First-principles data

When Hg5SSe2Te2 [R3m] is calculated with DFT-PBEsol, the lowest ω_opt(Γ) (< 0 if imaginary) is 14.79 cm-1. When trigonal In3AlAs2Sb2 [P3m1, no. 156] (at 6 GPa) is calculated with DFT-r2SCAN, the lowest ω_opt(Γ) (< 0 if imaginary) is 15.72 cm-1. We ran PET-MAD-S 1.6 (machine-learned potential) on rhombohedral InGa4P2Sb3 [R3m, no. 160] (using the InGa4P2As3 cell parameters) and found that its lowest ω_opt(Γ) (< 0 if imaginary) is 26.02 cm-1. We ran DFT-r2SCAN on orthorhombic MgCd4S2Se3 [Imm2, no. 44] (+3% (001) biaxial strain) and found that its lowest ω_opt(Γ) (< 0 if imaginary) is 38.90 cm-1, its mean clamped-ion dielectric constant is 5.673 and its n_avg (long-wavelength limit, mean over directions) is 2.382. We ran MACE-MPA-0 (machine-learned potential) on PdCu4 [I4/m] (+1.5% uniaxial strain along [001]) and found that its lowest ω_opt(Γ) (< 0 if imaginary) is 130.2 cm-1. We ran DFT-r2SCAN on orthorhombic Hg3ZnS2Se2 [Cmm2, no. 35] and found that its lowest ω_opt(Γ) (< 0 if imaginary) is 13.51 cm-1. We ran DFT-HSE06 on tetragonal CaCu2GaSi [I4mm, no. 107] and found that its lowest ω_opt(Γ) (< 0 if imaginary) is 70.99 cm-1. When trigonal niobium subcarbide (Nb2C) [P-3m1, no. 164] (+2.4% (10-10) biaxial strain) is calculated with DFT-PBEsol, the lowest ω_opt(Γ) (< 0 if imaginary) is 159.4 cm-1. When 2H-molybdenum ditelluride [P6_3/mmc, no. 194] is calculated with rev-vdW-DF2, the lowest ω_opt(Γ) (< 0 if imaginary) is 24.76 cm-1, the mean phonon thermal conductivity κ_ph at a temperature of 300 K is 15.68 W/(m·K), the κ_lat ⊥ c at 300 K is 22.32 W/(m·K), the lattice thermal conductivity parallel to c (300 K) is 2.413 W/(m·K) and the isotropic average of the lattice thermal conductivity tensor at 300 K in the absence of isotopic disorder is 16.66 W/(m·K). Measurements on MoTe2 (P63/mmc) find a thermal conductivity of 2.5 W/(m K) (single crystal, along c, 300 K, TDTR) and a thermal conductivity of 19 W/(m K) (single crystal, in the basal plane, 300 K, beam-offset TDTR). We ran DFT-r2SCAN on fluorite zirconium dioxide and found that its lowest ω_opt(Γ) (< 0 if imaginary) is 243.2 cm-1, its mean clamped-ion dielectric constant is 5.316, its n_avg (long-wavelength limit, mean over directions) is 2.306 and its Δn (n_e − n_o) is 0.000. Experiment gives ZrO2 (Fm-3m) an electronic permittivity of 4.8 (cubic) and a refractive index of 2.17 (cubic). Experiment gives ZrO2 (baddeleyite, P21/c) a size of the birefringence of 0.07 (greatest minus least index). When tetragonal Ni2AuGa [P4/mmm, no. 123] (+2.4% (001) biaxial strain) is calculated with DFT-HSE06, the lowest ω_opt(Γ) (< 0 if imaginary) is 91.20 cm-1. When ε-indium(III) sulfide (-3% (11-20) biaxial strain) is calculated with DFT-PBEsol, the lowest ω_opt(Γ) (< 0 if imaginary) is 60.78 cm-1. When hexagonal mercury(II) oxide (HgO) [P6_3mc, no. 186] is calculated with DFT-PBEsol, the lowest ω_opt(Γ) (< 0 if imaginary) is 33.77 cm-1. When tetragonal ordered Cs1.5Rb0.5Se [P-4m2, no. 115] is calculated with r²SCAN+D3(BJ), the lowest ω_opt(Γ) (< 0 if imaginary) is 40.77 cm-1, the mean clamped-ion dielectric constant is 3.287, the n_avg (long-wavelength limit, mean over directions) is 1.813 and the Δn (n_e − n_o) is 0.001. We ran MACE-MPA-0 (machine-learned potential) on tetragonal AgHg2BSe4 [I-4, no. 82] (-1.6% (001) biaxial strain) and found that its lowest ω_opt(Γ) (< 0 if imaginary) is 24.74 cm-1. We ran DFT-r2SCAN on monoclinic Cu2CdSnS2Se2 [C2, no. 5] (-0.75% (001) biaxial strain) and found that its lowest ω_opt(Γ) (< 0 if imaginary) is 52.25 cm-1. When orthorhombic In4GaAsSb4 [Imm2, no. 44] (at 6 GPa) is calculated with DFT-r2SCAN, the lowest ω_opt(Γ) (< 0 if imaginary) is 20.46 cm-1. When monoclinic MgZn5S2Se4 [Cm, no. 8] ([001] axis strained uniaxially by -0.5%) is calculated with DFT-r2SCAN, the lowest ω_opt(Γ) (< 0 if imaginary) is 50.03 cm-1, the mean clamped-ion dielectric constant is 5.652 and the n_avg (long-wavelength limit, mean over directions) is 2.377. We ran DFT-r2SCAN on monoclinic ordered Si2.5Ge0.5C2 [Cm, no. 8] and found that its lowest ω_opt(Γ) (< 0 if imaginary) is 135.5 cm-1. We ran DFT (LDA) on tetragonal Cs2SnCl4Br2 [I4/mmm, no. 139] and found that its lowest ω_opt(Γ) (< 0 if imaginary) is 45.32 cm-1. When Hf2RuZn [P4/mmm] is calculated with DFT-PBEsol, the lowest ω_opt(Γ) (< 0 if imaginary) is 88.78 cm-1, the basal-plane ρ_e-ph at 300 K is 26.88 μΩ-cm, the phonon-induced electrical resistivity in the c direction at 300 K is 22.23 μΩ-cm, the e-ph coupling constant is 0.220 and the electron mean free path λ (300 K) is 10.04 nm. When rhombohedral In3Al2As3Sb2 [R3m, no. 160] is calculated with DFT-PBEsol, the lowest ω_opt(Γ) (< 0 if imaginary) is 27.88 cm-1, the mean phonon thermal conductivity κ_ph at a temperature of 300 K is 8.808 W/(m·K), the κ_lat ⊥ c at 300 K is 10.82 W/(m·K) and the isotropic average of the lattice thermal conductivity tensor at 300 K in the absence of isotopic disorder is 8.841 W/(m·K). We ran DFT-r2SCAN on L11 PtCu [R-3m, no. 166] (+1.5% (11-20) biaxial strain) and found that its lowest ω_opt(Γ) (< 0 if imaginary) is 102.8 cm-1. When tetragonal ZrRuRh2B [P4/mmm, no. 123] is calculated with MACE-MPA-0 (machine-learned potential), the lowest ω_opt(Γ) (< 0 if imaginary) is 115.2 cm-1. We ran PET-OMat-S (machine-learned potential) on trigonal BaCdCu2P2 [P-3m1, no. 164] (using the BaMgCu2P2 cell parameters) and found that its lowest ω_opt(Γ) (< 0 if imaginary) is 79.26 cm-1. We ran DFT-PBEsol on In2Ga3N2As3 [Imm2] and found that its lowest ω_opt(Γ) (< 0 if imaginary) is 44.51 cm-1. We ran PET-MAD-S 1.6 (machine-learned potential) on cubic Fr2LuAgBr6 [Fm-3m, no. 225] and found that its lowest ω_opt(Γ) (< 0 if imaginary) is 18.62 cm-1. We ran GFN1-xTB (tight binding) on tetragonal Al4PAs2Sb [I-42m, no. 121] (uniaxial strain ∥ [100]: +3%, transverse dimensions constant) and found that its lowest ω_opt(Γ) (< 0 if imaginary) is 53.41 cm-1. When TiAg2 [P4/nmm] is calculated with EAM (force field), the lowest ω_opt(Γ) (< 0 if imaginary) is 58.60 cm-1. We ran PET-OMat-S (machine-learned potential) on Sc2AlIn [Fm-3m] and found that its lowest ω_opt(Γ) (< 0 if imaginary) is 166.3 cm-1. When monoclinic Ga3AlN3Sb [Cm, no. 8] (+1.2% (001) biaxial strain) is calculated with DFT-PBEsol, the lowest ω_opt(Γ) (< 0 if imaginary) is 107.2 cm-1. When rhombohedral CdGa4Bi4Se [R3m, no. 160] is calculated with MACE-MPA-0 (machine-learned potential), the lowest ω_opt(Γ) (< 0 if imaginary) is 22.01 cm-1.